First-principles data

TaMoCo2 intermetallic (space group Cmmm, #65), +3.6% shear, axes [001] and [100] | PBEsol (remark: without LO-TO splitting) | highest Γ-point phonon frequency 265 1/cm
magnesium metasilicate (space group C2/m, #12), biaxially strained by -1.5% in the (100) plane | rigid-ion Morse (force field) (remark: without LO-TO splitting) | highest Γ-point phonon frequency 946 1/cm; vs observed: unstrained MgSiO3 (R-3): highest zone-centre phonon = 802 cm⁻¹ (powder, 293 K, Raman spectroscopy)
Mn3Co3Ga2 intermetallic (space group R-3m, #166) | MACE-MPA-0 (machine-learned potential) (remark: without LO-TO splitting) | highest Γ-point phonon frequency 221 1/cm
CuInAl intermetallic (space group F-43m, #216) | PBE (remark: without LO-TO splitting) | highest Γ-point phonon frequency 205 1/cm
CoPd3GeSi3 (space group Pm, #6) | PET-OMat-S (machine-learned potential) (remark: without LO-TO splitting) | highest Γ-point phonon frequency 387 1/cm
ordered Cd0.5Zn0.5S (space group P-4m2, #115) | PBE (remark: without LO-TO splitting) | highest Γ-point phonon frequency 291 1/cm
ilmenite-type ZnSnO3 (space group R-3) | PET-OMat-S (machine-learned potential) (remark: without LO-TO splitting) | highest Γ-point phonon frequency 584 1/cm
TiVMn intermetallic (space group Imma, #74) | MACE-MPA-0 (machine-learned potential) (remark: without LO-TO splitting) | highest Γ-point phonon frequency 245 1/cm
Nb2CoAl intermetallic (space group F-43m, #216) | MACE-MPA-0 (machine-learned potential) (remark: without LO-TO splitting) | highest Γ-point phonon frequency 296 1/cm
lanthanum hexaboride (space group Pm-3m, #221) | LDA (remark: without LO-TO splitting) | highest Γ-point phonon frequency 1291 1/cm; vs observed: highest zone-centre phonon = 1242 cm⁻¹ (A1g mode, Raman)
BaPI (space group Cc) | PW91 (remark: without LO-TO splitting) | highest Γ-point phonon frequency 179 1/cm
hcp copper (space group P63/mmc, #194) | SevenNet-l3i5 (machine-learned potential) (remark: without LO-TO splitting) | highest Γ-point phonon frequency 269 1/cm
indium(II) telluride, sheet | PW91 (remark: without LO-TO splitting) | highest Γ-point phonon frequency 196 1/cm
tin silicide SnSi5 (space group P3m1, #156) | PBE (remark: without LO-TO splitting) | highest Γ-point phonon frequency 483 1/cm
CoNiAl2 intermetallic (space group P4/mmm, #123), biaxially strained by +1.2% in the (100) plane | PET-OMAD-S (machine-learned potential) (remark: without LO-TO splitting) | highest Γ-point phonon frequency 361 1/cm
ordered Sn0.125Si0.875 (space group Pm, #6) | AM05 (remark: without LO-TO splitting) | highest Γ-point phonon frequency 496 1/cm